Calculated properties

## tetragonal Zn₂STe (P-4m2, no. 115)
PET-OMAD-S (machine-learned potential) results
average volume per atom: 23.4 Å³ per atom

## tetragonal PbHfGe₂ (P-4m2, no. 115)
DFT (PBEsol) results
average volume per atom: 29.8 Å³ per atom

## tetragonal TaAlCa₂O₆ (P4/mmm, no. 123)
DFT (PBE) results
average volume per atom: 11.9 Å³ per atom

## cubic perovskite NbSrO₃, -0.75% biaxial strain in the (001) plane
MACE-MPA-0 (machine-learned potential) results
average volume per atom: 13.4 Å³ per atom
lab value: unstrained NbSrO3 (Pnma): volume 13.07 Å³/atom (diffraction)